Task: estimate the DFT-r2SCAN result for hexagonal GaS.
Answer: formation energy -0.78 eV/atom
Measurements on GaS (P63/mmc) find a formation enthalpy of -209.3 kJ/mol (298 K).

Task: estimate the PBE+D3 result for Pb7Bi4Se13 (C2/m, monoclinic).
Answer: volume 28.9 Å³/atom
Measurements on Pb7Bi4Se13 (C2/m) find a volume of 28.80 Å³/atom (300 K, diffraction).

Q: What does revPBE+D3 give for α-Ta2C (P-3m1, trigonal)?
A: The formation energy is -0.66 eV/atom.
When Ta2C (P-3m1) is measured, the formation enthalpy is -0.737 eV/atom (298 K).

Q: What does B3LYP give for Th3P4-type Nd3Te4?
A: The volume is 38.6 Å³/atom.
Experimentally, it has a volume of 29.95 Å³/atom (diffraction).

Q: What does HSE06+D3 give for Ni3(BO3)2 kotoite (remark: D3 may have made this false)?
A: The spin moment of Ni is 1.72 μB.

Q: What does DFT-r2SCAN give for rock-salt NaF (on the r2SCAN+rVV10 structure) (remark: of the electrons alone, at long wavelengths)?
A: The refractive index is 1.35 and the birefringence is 0.000.
Experimentally, it has a refractive index of 1.327 (298 K).

Q: What does PBE+U give for Ba2ZnWO6 (Fm-3m)?
A: The calculated band gap is 3.23 eV.

Q: What does r2SCANh give for fluorite-type AuGa2?
A: The volume is 18.6 Å³/atom.
Measurements on it find a volume of 18.57 Å³/atom (diffraction).

Task: estimate the r2SCAN+rVV10 result for CeS (Fm-3m).
Answer: cohesive energy 6.06 eV per atom
Experiment gives CeS (Fm-3m) a cohesive energy of 288.83 kcal/mol.

Task: estimate the vdW-DF-cx result for Cs2AgSbCl6 double perovskite (Fm-3m).
Answer: formation energy -1.45 eV/atom

Q: What does DD-RSH-CAM with spin-orbit coupling give for BaPd(IO3)4 (P1) (on the r2SCAN structure)?
A: The calculated band gap is 5.78 eV.
In experiments on it, the band gap is 1.97 eV (UV-vis diffuse reflectance).

Task: estimate the AM05 result for AlB2-type MnB2 (P6/mmm, hexagonal).
Answer: formation energy -0.36 eV/atom
Experiment gives it a formation enthalpy of -94.2 kJ/mol (298 K).